First-principles data

With r2SCAN, we obtain for ZnSnPbSe₃ in I4mm (pressurized to 3 GPa) a length of lattice vector a of 4.157 Å, a unit-cell parameter c of 17.09 Å, a mass density of 7.062 g/cm3, a mean NN distance of 2.596 Å, a shortest center-to-vertex distance in the Zn coordination polyhedron of 2.440 Å and a maximum distance from Zn to its first-shell neighbors of 2.482 Å. Calculations on zinc-blende MnTe ((111) in-plane biaxial strain of +1.5%) with PBEsol yield a length of lattice vector a of 6.275 Å, a mass density of 4.909 g/cm3, a mean NN distance of 2.711 Å, a shortest center-to-vertex distance in the Te coordination polyhedron of 2.711 Å, a maximum distance from Te to its first-shell neighbors of 2.720 Å and a (111) out-of-plane strain of -1.428 %. In experiments on unstrained MnTe (hexagonal, P63/mmc), the density is 6 g/cm³ (298 K). In experiments on unstrained MnTe (α, zinc blende, F-43m), a = 6.338 Å (298 K). With r2SCAN, we obtain for Ir₂Y₇Te₂ in Imm2 ((010) in-plane biaxial strain of +0.5%) a length of lattice vector a of 3.987 Å, a b of 15.67 Å, a unit-cell parameter c of 9.575 Å, a mass density of 7.006 g/cm3, a mean NN distance of 2.953 Å and a shortest center-to-vertex distance in the Ir coordination polyhedron of 2.861 Å. Calculations on Fe₃VTa₂ in R-3m ((0001) in-plane biaxial strain of +4.5%) with PBEsol yield a length of lattice vector a of 5.086 Å, a unit-cell parameter c of 10.82 Å, a mass density of 11.93 g/cm3, a mean NN distance of 2.434 Å, a shortest center-to-vertex distance in the V coordination polyhedron of 2.326 Å and a maximum distance from V to its first-shell neighbors of 2.326 Å. With r2SCAN, we obtain for ordered Sn₀.₄Ge₀.₆Se₀.₄Te₀.₆ in Imm2 (-1.5% [001] uniaxial strain) a length of lattice vector a of 4.187 Å, a b of 6.047 Å, a unit-cell parameter c of 22.13 Å, a mass density of 5.904 g/cm3, a mean NN distance of 2.799 Å and a shortest center-to-vertex distance in the Ge coordination polyhedron of 2.652 Å. Calculations on Ti₃Zr₂Ge₄ in P2₁/c (pressurized to 4 GPa) with r2SCAN yield a length of lattice vector a of 6.886 Å, a b of 6.873 Å, a unit-cell parameter c of 6.718 Å, a mass density of 6.845 g/cm3, a mean NN distance of 2.577 Å and a shortest center-to-vertex distance in the Ti coordination polyhedron of 2.518 Å. With r2SCAN, we obtain for ordered SrCaMg₀.₅Cd₀.₅P₂ in Cm (-1% [100] uniaxial strain) a length of lattice vector a of 16.53 Å, a b of 4.282 Å, a unit-cell parameter c of 7.049 Å, a mass density of 3.435 g/cm3, a mean NN distance of 2.741 Å and a shortest center-to-vertex distance in the Sr coordination polyhedron of 3.033 Å. With r2SCAN, we obtain for HfAuZn4 in P6/mmm (-2.4% uniaxial strain along [0001]) a length of lattice vector a of 4.334 Å, a unit-cell parameter c of 5.738 Å, a mass density of 11.33 g/cm3, a mean NN distance of 2.625 Å, a shortest center-to-vertex distance in the Zn coordination polyhedron of 2.502 Å and a maximum distance from Zn to its first-shell neighbors of 2.502 Å. With HSE06+D3, we obtain for C₁₄H₄S₁₂ in P2₁ a length of lattice vector a of 6.487 Å, a b of 18.22 Å, a unit-cell parameter c of 9.024 Å, a mass density of 1.839 g/cm3, a mean NN distance of 1.432 Å and a conventional unit cell angle β of 109.5 deg. Calculations on Co₅RuMoW in C2 (-1.6% [010] uniaxial strain) with r2SCAN yield a length of lattice vector a of 9.713 Å, a b of 8.761 Å, a unit-cell parameter c of 6.601 Å, a mass density of 12.06 g/cm3, a mean NN distance of 2.475 Å and a shortest center-to-vertex distance in the Ru coordination polyhedron of 2.464 Å. Calculations on Bi₂SnZn in Pmmn (-1% [001] uniaxial strain) with r2SCAN yield a length of lattice vector a of 3.437 Å, a b of 6.090 Å, a unit-cell parameter c of 10.49 Å, a mass density of 9.110 g/cm3, a mean NN distance of 2.992 Å and a shortest center-to-vertex distance in the Zn coordination polyhedron of 2.959 Å. With HSE06+D3, we obtain for C₈H₆Br₄ in P-1 (pressurized to 2 GPa) a length of lattice vector a of 4.155 Å, a b of 7.145 Å, a unit-cell parameter c of 8.442 Å, a mass density of 2.934 g/cm3, a mean NN distance of 1.336 Å and a shortest center-to-vertex distance in the C coordination polyhedron of 1.081 Å. As measured, C8H6Br4 (P-1) has a = 4.354, b = 7.367, c = 8.714 Å (single crystal, 100 K, single-crystal X-ray diffraction, on the paper's own axes). Calculations on ZrYBa₂O₆ in C2/m ((010) in-plane biaxial strain of +0.75%) with r2SCAN yield a length of lattice vector a of 10.60 Å, a b of 6.034 Å, a unit-cell parameter c of 6.155 Å, a mass density of 5.699 g/cm3, a mean NN distance of 2.247 Å and a shortest center-to-vertex distance in the Zr coordination polyhedron of 2.099 Å. With r2SCAN, we obtain for ordered Sn₀.₄₅Ge₀.₁₅Si₀.₄ in C2 (+1% [001] uniaxial strain) a length of lattice vector a of 5.964 Å, a b of 29.87 Å, a unit-cell parameter c of 6.041 Å, a mass density of 4.663 g/cm3, a mean NN distance of 2.552 Å and a shortest center-to-vertex distance in the Si coordination polyhedron of 2.451 Å. Calculations on AlFeNaH₆ in P312 ((0001) in-plane biaxial strain of -0.75%) with HSE06 yield a length of lattice vector a of 4.253 Å, a unit-cell parameter c of 5.096 Å, a mass density of 2.327 g/cm3, a mean NN distance of 1.678 Å, a shortest center-to-vertex distance in the Fe coordination polyhedron of 1.589 Å and a maximum distance from Fe to its first-shell neighbors of 1.589 Å. With r2SCAN, we obtain for InCu₂RhSc₄ in R-3m (pressurized to 4 GPa) a length of lattice vector a of 4.639 Å, a unit-cell parameter c of 22.75 Å, a mass density of 6.164 g/cm3, a mean NN distance of 2.742 Å, a shortest center-to-vertex distance in the Rh coordination polyhedron of 2.644 Å and a maximum distance from Rh to its first-shell neighbors of 2.796 Å. Calculations on AlPtSr₂ in R3m ((0001) in-plane biaxial strain of -1.2%) with r2SCAN yield a length of lattice vector a of 4.283 Å, a unit-cell parameter c of 25.35 Å, a mass density of 4.914 g/cm3, a mean NN distance of 2.898 Å, a shortest center-to-vertex distance in the Al coordination polyhedron of 2.473 Å and a maximum distance from Al to its first-shell neighbors of 2.473 Å. With r2SCAN, we obtain for SnNb₃C in Cmcm ((100) in-plane biaxial strain of +2%) a length of lattice vector a of 3.223 Å, a b of 11.67 Å, a unit-cell parameter c of 8.795 Å, a mass density of 8.223 g/cm3, a mean NN distance of 2.333 Å and a shortest center-to-vertex distance in the Nb coordination polyhedron of 2.177 Å. With r2SCAN+D3(BJ), we obtain for HfTaS2Se2 in C2/m a length of lattice vector a of 13.57 Å, a b of 3.530 Å, a unit-cell parameter c of 6.148 Å, a mass density of 7.244 g/cm3, a mean NN distance of 2.529 Å and a conventional unit cell angle β of 115.2 deg. Calculations on Al₃In₄Sb₂As₅ in R3m with r2SCAN yield a length of lattice vector a of 4.283 Å, a unit-cell parameter c of 73.67 Å, a mass density of 4.929 g/cm3, a mean NN distance of 2.576 Å, a shortest center-to-vertex distance in the Al coordination polyhedron of 2.449 Å and a maximum distance from Al to its first-shell neighbors of 2.674 Å. Calculations on Ti₆O in P-31c ((0001) in-plane biaxial strain of -1%) with r2SCAN yield a length of lattice vector a of 5.058 Å, a unit-cell parameter c of 9.515 Å, a mass density of 4.776 g/cm3, a mean NN distance of 2.085 Å, a shortest center-to-vertex distance in the O coordination polyhedron of 2.085 Å and a maximum distance from O to its first-shell neighbors of 2.085 Å. Experiment gives unstrained Ti6O (P-31c) a = 5.14, c = 9.48 Å (diffraction). With HSE06, we obtain for Cu₂BaO₂ in I4₁/amd (+1% [001] uniaxial strain) a length of lattice vector a of 5.731 Å, a unit-cell parameter c of 10.16 Å, a mass density of 5.897 g/cm3, a mean NN distance of 2.005 Å, a shortest center-to-vertex distance in the Cu coordination polyhedron of 1.844 Å and a maximum distance from Cu to its first-shell neighbors of 1.844 Å. Experimentally, unstrained Cu2BaO2 (I41/amd) has a = 5.722, c = 10.064 Å (diffraction). With r2SCAN, we obtain for CsH₅P₂O₈ in P-1 ((100) in-plane biaxial strain of +3%) a length of lattice vector a of 6.772 Å, a b of 8.020 Å, a unit-cell parameter c of 8.387 Å, a mass density of 2.710 g/cm3, a mean NN distance of 1.328 Å and a shortest center-to-vertex distance in the H coordination polyhedron of 0.971 Å. With PBEsol, we obtain for Mn2Rh5Cu in I4/mmm (at 8 GPa) (remark: not the ground state) a length of lattice vector a of 5.258 Å, a unit-cell parameter c of 7.280 Å, a mass density of 11.35 g/cm3, a mean NN distance of 2.601 Å, a shortest center-to-vertex distance in the Cu coordination polyhedron of 2.601 Å and a maximum distance from Cu to its first-shell neighbors of 2.629 Å.